Calculated properties

CdO (space group P63/mmc) was studied in MS0, where its cell volume per atom equals 13 Å³ per atom. Experiment gives CdO (Fm-3m) a volume of 12.94 Å³/atom (diffraction).
cubic Al₇Cd (space group Fm-3m) was studied in DFT-r2SCAN, where its cell volume per atom equals 17 Å³ per atom.
Within DFT-PBEsol, rhombohedral NY₅ (space group R-3m) is found to have a cell volume per atom of 26 Å³ per atom.
trigonal As₄Se₇Sn (space group P-3m1) (uniaxial strain ε = +2.4% along [11-20]) was studied in rev-vdW-DF2, where its cell volume per atom equals 24 Å³ per atom.